First-principles data

formula, space group, case, theory, theoretical band gap [eV], experiment
indium gallium oxide InGaO3, "R-3, rhombohedral", "(0001) face, d_slab = 18.8 Å", HSE06@PBE, 3.3, "bulk InGaO3 (β-Ga2O3 type, C2/m): band gap 3.3 eV (approximate)"
SnPtS2Se2, Pm, "sheet, 1 layer", HSE06@PBE, 1.6, -
1T-stannic selenide, -, "sheet, layer count 1", PBE+D3(BJ), 0.8, SnSe2 (P-3m1): band gap 1.0 eV (n-type)
HfTiO4, Pc, -, LAK, 3.5, "HfTiO4 (orthorhombic, Pbcn): optical gap 3.42 eV (film, annealed, indirect allowed transition, XPS Hf:Ti 0.38:0.62, optical absorption)"
GeTe, -, sheet, HSE, 1.2, -
α-gallium sesquioxide(0001) surface, -, d_slab = 6.7 Å, HSE06@PBE, 4.7, "bulk Ga2O3 (α, corundum, R-3c): band gap 5.1 eV"
rubidium hexafluorostannate(IV) (Rb2SnF6), "P-3m1, trigonal", "(11-20) face, d_slab = 9.3 Å", HSE, 7.1, -
GeTe4Zr(110) surface, "Cmc2_1, orthorhombic", d_slab = 7.7 Å, GGA-PBE, 0.4, bulk GeTe4Zr (Cmc21): band gap 0.5 eV (photoresponse onset)
indium gallium phosphide In2GaP3, "Imm2, orthorhombic", "(010) face, d_slab = 6.1 Å", GGA-PBEsol, 0.5, -
hexagonal-diamond Ge, P63/mmc, "(10-10) surface, 13.8 Å film, hydrogen-capped", LAK, 1.0, -
lead cadmium sulfide PbCdS2, "Pmn2_1, orthorhombic", -, LDA, 0.9, -
hafnium monosilicide (HfSi), "P6_3/mmc, hexagonal", "(10-10) face, d_slab = 15.9 Å", GGA-PBEsol, 0.0, -
ScAlN2, P3m1, "(11-20) surface, 6.7 Å film", HSE, 3.2, -
BrPZn2, "R3m, rhombohedral", "sheet, layer count 1", PBE+D3(BJ), 0.4, -
ScInN2, Pmmn, -, HSE, 3.0, -
Ga2SiTe(11-20) surface, "P3m1, trigonal", d_slab = 8.3 Å, HSE06+D3(BJ), 1.4, -